## Ca4Ni3O10 (Pbca, #61)
r2SCAN meta-GGA results
ρ: 4.35 g/cc
decomposition energy ΔEd (compound minus competing phases): 29 meV per atom
E_coh: 5.03 eV/atom

## TlGa9(OH)10F20 (P-1, #2)
HSE06 hybrid DFT results
theoretical band gap with SOC: 4.97 eV

## CsMgBeClF4 (R3m)
HSE06 hybrid DFT results
theoretical bandgap energy: 7.0 eV

## Zr3TaN4 (Pm-3m, #221)
r²SCAN+rVV10 results
compression modulus: 289 GPa

## Ca5Ta4O15 (P-3m1, #164)
r2SCAN meta-GGA results
E_f: -3.2 eV/atom

## Ni21Cd5In9Sb7 (P-6), (0001) surface
r2SCAN meta-GGA results
adsorption energy E_ads of H at the r2SCAN level: -0.93 eV
adsorption energy E_ads of S at the r2SCAN level: -2.45 eV
difference in adsorption energies (H minus S) at the r²SCAN level: 1.52 eV

## ZnO (zinc oxide) (Cmmm, #65), (110) slab
r2SCAN meta-GGA results
remark: may be polar
surface energy per unit area: 0.8 J/m2

## TiReN3 (Cmcm)
r2SCAN meta-GGA results
E_f: -0.7 eV/atom

## PbP2O7 (P-1)
r²SCAN+rVV10 results
volume: 13 Å^3/atom

## NaHfO(AsO4) (Pna21, #33)
r2SCAN meta-GGA results
E_f: -2.4 eV/atom

## Ta2Nb2WRe3 (Pn-3m)
r2SCAN meta-GGA results
ρ: 16.38 g/cc
decomposition energy ΔEd (compound minus competing phases): 17 meV per atom
E_coh: 7.77 eV/atom
N(EF): 0.51 per eV per atom

## MgGaS2Cl (R3m, #160)
r²SCAN+rVV10 results
volume: 21 Å^3/atom

## Ru2HfSi (Fm-3m, #225)
r²SCANh results
net magnetization: 0.0 μB/atom

## TiO2(B) (C2/m)
r²SCAN+U+rVV10 results
E_f: -3.3 eV/atom
experimental value: TiO2 (rutile, P42/mnm): formation enthalpy -944 kJ/mol (298 K)

## MgCuGaSn3As6 (P-42m)
RPBE results
remark: −0.16 eV on another face
RPBE adsorption energy of H relative to that of OH: 0.32 eV

## AcCl3 (actinium chloride) (P63/m, #176), (12-30) slab
r²SCAN+rVV10 results
surface energy per unit area: 0.3 J/m2

## LiAlSiTeSe3 (P1, #1)
r²SCAN+rVV10 results
E_f: -0.8 eV/atom

## Sc4TaC4Br (P63/mmc)
r2SCAN meta-GGA results
mean specific surface energy of the Wulff polyhedron: 0.83 J/m2
proportion of the equilibrium particle surface occupied by the dominant facet type: 70 %
equilibrium crystal shape (ECS) flatness: 4.86
elongation of the Wulff shape: 1
sphericity of the Wulff shape: 0.63
5 nm particle formation energy: -0.790 eV/atom

## PbCoMnF6 (P312, #149)
HSE06 hybrid DFT results
volume: 15 Å^3/atom

## KBaSnTaO6 (F-43m, #216)
HSE06 hybrid DFT results
volume: 13 Å^3/atom

## Mg13AlTe7Se7 (R3)
HSEsol results
E_f: -1.1 eV/atom

## inverse perovskite Ba3PbN
r2SCAN meta-GGA results
theoretical bandgap energy: 0.0 eV

## Sr3LaAlNb4SiO14 (P21, #4)
SCAN results
theoretical smallest direct gap: 1.85 eV

## AgAu3Sc4O8 (Pmma, #51)
HSE06 hybrid DFT results
theoretical bandgap energy: 3.1 eV

## Ba11Ca7B12N24(10-1) slab (C2/m, #12)
r²SCAN+rVV10 results
remark: may be polar
surface energy per unit area: 1.2 J/m2

## LuSiBO5 (P21/c, #14)
HSE06 hybrid DFT results
theoretical smallest direct gap: 6.94 eV

## K3CuF6 (potassium hexafluorocuprate(III)) (P21/c, #14)
r2SCAN meta-GGA results
E_f: -2.6 eV/atom

## NiGe (nickel germanide) (P63/mmc, #194)
r2SCAN meta-GGA results
volume: 14 Å^3/atom
experimental value: NiGe (Pnma): volume 13.40 Å³/atom (diffraction)

## Pb6BiCuTi16O40 (P1, #1)
r²SCANh results
net magnetization: 0.0 μB/atom

## CaTi2O5 (Pnma)
r2SCAN meta-GGA results
high-frequency dielectric constant ε∞ (r2SCAN): 3.71

## SnSO4 (stannous sulfate) (Pnma, #62)
HSE06 hybrid DFT results
theoretical bandgap energy: 5.5 eV

## Na3Zn4InF12 (Pmc21, #26)
HSE06 hybrid DFT results
theoretical bandgap energy: 3.4 eV